Computed values

As measured, LaRhO3 (Pnma) has a volume of 12.43 Å³/atom (294 K, diffraction). With optB86b-vdW, we obtain for orthorhombic lanthanum rhodate a V/N of 12.5 Å³/atom.

When IrGe (Pnma) is measured, the volume is 15.37 Å³/atom (diffraction). Calculations on IrGe (Pnma) with r2SCAN-L yield a V/N of 16.0 Å³/atom.

When KHF2 (I4/mcm) is measured, the volume is 13.68 Å³/atom (diffraction). With PET-OMat (a learned potential that was trained on PBE), at its own relaxed structure and not DFT's, we obtain for alpha-KHF2 (I4/mcm) a V/N of 14.2 Å³/atom.

Experimentally, CsIO3 (R3m) has a volume of 20.37 Å³/atom (296 K, diffraction). With vdW-DF2, we obtain for cesium iodate (R3m) a V/N of 22.0 Å³/atom.

When KAsSe2 (P1) is measured, the volume is 30.79 Å³/atom (diffraction). With revPBE+D3, we obtain for KAsSe₂ (Cc) a V/N of 29.1 Å³/atom.

Experimentally, YbIn3 (Pm-3m) has a volume of 24.51 Å³/atom (diffraction). With SCAN, we obtain for AuCu3-type YbIn₃ a V/N of 23.9 Å³/atom.

Experiment gives BeSiN2 (Pna21) a volume of 8.36 Å³/atom (diffraction). With r2SCAN0, we obtain for wurtzite-derived beryllium silicon nitride a V/N of 8.2 Å³/atom.

With DFT (PBEsol), we obtain for Cr₅Ge₃ (I4/mcm) a V/N of 12.3 Å³/atom.

With MS2, we obtain for La₅Ge₃ (P6₃/mcm) a V/N of 29.7 Å³/atom.

As measured, Fe3C (Pnma) has a volume of 9.70 Å³/atom (340 K, diffraction). With MACE-MPA-0 (a learned potential that was trained on PBE), at its own relaxed structure and not DFT's, we obtain for cementite (iron carbide) (Pnma) a V/N of 9.5 Å³/atom.

Experimentally, GdMnO3 (Pnma) has a volume of 11.59 Å³/atom (diffraction). Calculations on perovskite gadolinium manganite with HSEsol yield a V/N of 11.3 Å³/atom.

In experiments on LaCuOSe (P4/nmm), the volume is 18.19 Å³/atom (diffraction). With r2SCAN+rVV10, we obtain for lanthanum copper oxyselenide (P4/nmm) a V/N of 17.8 Å³/atom.

Experimentally, UAl3 (Pm-3m) has a volume of 19.23 Å³/atom (diffraction). Calculations on uranium trialuminide (Pm3̄m) with vdW-DF-cx yield a V/N of 19.1 Å³/atom.

When Ni31Si12 (P321) is measured, the volume is 11.01 Å³/atom (diffraction). With BEEF-vdW, we obtain for Ni31Si12 (P321) a V/N of 11.2 Å³/atom.

In experiments on Co (P63/mmc), the volume is 11.07 Å³/atom (diffraction). With rVV10, we obtain for α-cobalt (P6₃/mmc) a V/N of 11.0 Å³/atom.

Calculations on Ba2ZrS4 (I4/mmm) with vdW-DF-cx yield a V/N of 27.2 Å³/atom.